Simulation summary

Calculations on tetragonal Ag1 Cd1 Li1 Se4 Sn1 (space group I-4) (temperature: 300) with Boltzmann equation in PET-MAD, on a structure that the potential relaxed and DFT didn't yield a share of the lattice thermal conductivity that is tunnelling between modes at 300 K by the Boltzmann equation in a learned potential of 5.47 %, a share of the heat-carrying phonons' scattering that is by four-phonon collisions at 300 K by the Boltzmann equation in a learned potential of 28.7 %, a free path beyond which half of the heat is carried at 300 K by the Boltzmann equation in a learned potential of 43.9 nm, a lattice thermal conductivity along a at 300 K by the Boltzmann equation in a learned potential of 1.39 W/(m K), a lattice thermal conductivity along b at 300 K by the Boltzmann equation in a learned potential of 1.39 W/(m K) and a lattice thermal conductivity along c at 300 K by the Boltzmann equation in a learned potential of 1.24 W/(m K).
With Boltzmann equation in PET-MAD, on a structure that the potential relaxed and DFT didn't, we obtain for cubic Bi1 Cs1 K1 Li1 O3 (space group P2_13) (temperature: 300) a share of the lattice thermal conductivity that is tunnelling between modes at 300 K by the Boltzmann equation in a learned potential of 32.00 %, a share of the heat-carrying phonons' scattering that is by four-phonon collisions at 300 K by the Boltzmann equation in a learned potential of 12.0 %, a free path beyond which half of the heat is carried at 300 K by the Boltzmann equation in a learned potential of 12.6 nm, a lattice thermal conductivity along a at 300 K by the Boltzmann equation in a learned potential of 0.71 W/(m K), a lattice thermal conductivity along b at 300 K by the Boltzmann equation in a learned potential of 0.71 W/(m K) and a lattice thermal conductivity along c at 300 K by the Boltzmann equation in a learned potential of 0.71 W/(m K).
Calculations on Cs4Zn4Ga13Sb17 (space group F-43m) (temperature: 300) with Boltzmann equation in PET-MAD, on a structure that the potential relaxed and DFT didn't yield a share of the lattice thermal conductivity that is tunnelling between modes at 300 K by the Boltzmann equation in a learned potential of 4.44 %, a share of the heat-carrying phonons' scattering that is by four-phonon collisions at 300 K by the Boltzmann equation in a learned potential of 4.8 %, a free path beyond which half of the heat is carried at 300 K by the Boltzmann equation in a learned potential of 137.8 nm, a lattice thermal conductivity along a at 300 K by the Boltzmann equation in a learned potential of 3.61 W/(m K), a lattice thermal conductivity along b at 300 K by the Boltzmann equation in a learned potential of 3.61 W/(m K) and a lattice thermal conductivity along c at 300 K by the Boltzmann equation in a learned potential of 3.61 W/(m K).
With Boltzmann equation in PET-MAD, on a structure that the potential relaxed and DFT didn't, we obtain for monoclinic Hf1 O6 Te2 (space group P2_1/c) (temperature: 300) a share of the lattice thermal conductivity that is tunnelling between modes at 300 K by the Boltzmann equation in a learned potential of 31.00 %, a share of the heat-carrying phonons' scattering that is by four-phonon collisions at 300 K by the Boltzmann equation in a learned potential of 10.0 %, a free path beyond which half of the heat is carried at 300 K by the Boltzmann equation in a learned potential of 13.3 nm, a lattice thermal conductivity along a at 300 K by the Boltzmann equation in a learned potential of 1.65 W/(m K), a lattice thermal conductivity along b at 300 K by the Boltzmann equation in a learned potential of 1.38 W/(m K) and a lattice thermal conductivity along c at 300 K by the Boltzmann equation in a learned potential of 1.31 W/(m K).
Calculations on monoclinic La2 O10 S1 Se2 (space group C2/c) (temperature: 300) with Boltzmann equation in PET-MAD, on a structure that the potential relaxed and DFT didn't yield a share of the lattice thermal conductivity that is tunnelling between modes at 300 K by the Boltzmann equation in a learned potential of 42.52 %, a share of the heat-carrying phonons' scattering that is by four-phonon collisions at 300 K by the Boltzmann equation in a learned potential of 27.1 %, a free path beyond which half of the heat is carried at 300 K by the Boltzmann equation in a learned potential of 4.8 nm, a lattice thermal conductivity along a at 300 K by the Boltzmann equation in a learned potential of 0.93 W/(m K), a lattice thermal conductivity along b at 300 K by the Boltzmann equation in a learned potential of 1.01 W/(m K) and a lattice thermal conductivity along c at 300 K by the Boltzmann equation in a learned potential of 0.84 W/(m K).
Calculations on hexagonal Cs1 Gd1 O2 (space group P6_3/mmc) (temperature: 300) with Boltzmann equation in PET-OMat, on a structure that the potential relaxed and DFT didn't yield a share of the lattice thermal conductivity that is tunnelling between modes at 300 K by the Boltzmann equation in a learned potential of 5.13 %, a share of the heat-carrying phonons' scattering that is by four-phonon collisions at 300 K by the Boltzmann equation in a learned potential of 12.9 %, a free path beyond which half of the heat is carried at 300 K by the Boltzmann equation in a learned potential of 14.4 nm, a lattice thermal conductivity along a at 300 K by the Boltzmann equation in a learned potential of 4.46 W/(m K), a lattice thermal conductivity along b at 300 K by the Boltzmann equation in a learned potential of 4.46 W/(m K) and a lattice thermal conductivity along c at 300 K by the Boltzmann equation in a learned potential of 2.59 W/(m K).
Calculations on cubic Ga3 In1 N4 (space group P-43m) (temperature: 300) with Boltzmann equation in PET-MAD, on a structure that the potential relaxed and DFT didn't yield a share of the lattice thermal conductivity that is tunnelling between modes at 300 K by the Boltzmann equation in a learned potential of 1.00 %, a share of the heat-carrying phonons' scattering that is by four-phonon collisions at 300 K by the Boltzmann equation in a learned potential of 5.0 %, a free path beyond which half of the heat is carried at 300 K by the Boltzmann equation in a learned potential of 226.4 nm, a lattice thermal conductivity along a at 300 K by the Boltzmann equation in a learned potential of 92.74 W/(m K), a lattice thermal conductivity along b at 300 K by the Boltzmann equation in a learned potential of 92.74 W/(m K) and a lattice thermal conductivity along c at 300 K by the Boltzmann equation in a learned potential of 92.74 W/(m K). Experimentally, In0.25Ga0.75N (alloy, P63mc) has a thermal conductivity of 2.8 W/(m K) (film, 608 nm, 295 K, time-domain thermoreflectance).
With Boltzmann equation in PET-MAD, on a structure that the potential relaxed and DFT didn't, we obtain for trigonal O6 Pb1 Si1 Te1 (space group P312) (temperature: 300) a share of the lattice thermal conductivity that is tunnelling between modes at 300 K by the Boltzmann equation in a learned potential of 3.23 %, a share of the heat-carrying phonons' scattering that is by four-phonon collisions at 300 K by the Boltzmann equation in a learned potential of 7.3 %, a free path beyond which half of the heat is carried at 300 K by the Boltzmann equation in a learned potential of 13.6 nm, a lattice thermal conductivity along a at 300 K by the Boltzmann equation in a learned potential of 6.64 W/(m K), a lattice thermal conductivity along b at 300 K by the Boltzmann equation in a learned potential of 6.64 W/(m K) and a lattice thermal conductivity along c at 300 K by the Boltzmann equation in a learned potential of 2.67 W/(m K).